Calculated properties

Ag2GaTe3 (11-1) surface (Cc) | DFT (r2SCAN) | E_surf 0.3 J m⁻²
CIF3 (Cmce) | hybrid DFT (HSE06) | calculated Eg (direct) 4.74 eV
Ag5Al (P-62m) | DFT (r2SCAN) | heat of formation 0.0 eV/atom
Cd2SnO4 (Pbam) | DFT (r2SCAN) | volume per atom 13 Å^3/atom; vs expt.: volume = 12.51 Å³/atom (diffraction)
CoMnAs2O6 (C2/c) | r2SCAN+U | volume per atom 12 Å^3/atom
Mg8NiAl15O32 (R-3m) | DFT (r2SCAN) | maximum local moment m_max 2.00 μB | volume magnetization μ0M 0.07 T
Gd2AuGe (Amm2) | DFT (r2SCAN) | total magnetic moment per atom 3.7 μB/atom
Pr2InGe2 (P4/mbm), (301) surface | DFT (r2SCAN) | WF 3.5 eV
Ba2InNbO6 (Fm-3m), ion: Cu, by: interstitial, directions: 1 | a learned potential (on structures that it relaxed and DFT didn't) | lowest barrier to long-range interstitial Cu migration from a machine-learned interatomic potential 0.99 eV
Nb6RhAu (221) surface (Pm-3) | DFT (r2SCAN) | WF 3.9 eV
Pd4InSb (Pnma), (114) surface | DFT (r2SCAN) | WF 4.6 eV
ordered Ga0.25Al0.75P (P-43m), Cr-on-Al substitution (Cr_Al) | the study of a defect (r2SCAN, against HSE06's band edges) | mid-gap defect formation energy in the most favourable chemical-potential limit 1.64 eV
ordered ZrSe1.5S1.5 (Pm) | r2SCAN+D4 | crystallographic density Dx 4.62 g/cm^3 | formation energy with respect to competing phases 50 meV/atom
SrGaIrO6 (P312) | hybrid DFT (HSE06) | calculated band gap Eg 0.8 eV
CaPb7Ti8O24 (P4mm) | B3LYP | heat of formation -2.7 eV/atom
PrB12 (111) surface (Fm-3m) | DFT (r2SCAN) | E_surf 2.9 J m⁻²
SrCa3Pt (Pbcm) | DFT (r2SCAN) | heat of formation -0.5 eV/atom
LiCo3Ga4 (Pmmm) | DFT (r2SCAN) | maximum local moment m_max 1.00 μB | volume magnetization μ0M 0.00 T | absolute spin polarisation at the Fermi level 0.00 % | FM stabilisation energy against the most favourable competing order -5 meV per magnetic atom
ScFeSi (Pnma) | r2SCAN+rVV10 | calculated band gap Eg 0.0 eV
CuSbSe (Pnma) | r2SCAN+rVV10 | crystallographic density Dx 6.00 g/cm^3 | formation energy with respect to competing phases 19 meV/atom | E_coh per atom 3.36 eV/atom | density of states at the Fermi energy 0.03 per eV per atom
wurtzite CdTe (P63mc) | G₀W₀@r2SCAN | calculated Eg (G0W0) 1.86 eV; vs expt.: CdTe (wurtzite, P63mc): band gap = 1.53 eV (nanostructure, micro-photoluminescence)
příbramite (CuSbSe2) | r2SCAN+rVV10 | heat of formation -0.2 eV/atom; vs expt.: formation enthalpy = -98.5 kJ/mol (298 K, EMF)
La2N (R-3m), non-spin-polarized | DFT (r2SCAN) | volume per atom 27 Å^3/atom
BaPb2As2 (R-3m) | r2SCAN+rVV10 | volume per atom 32 Å^3/atom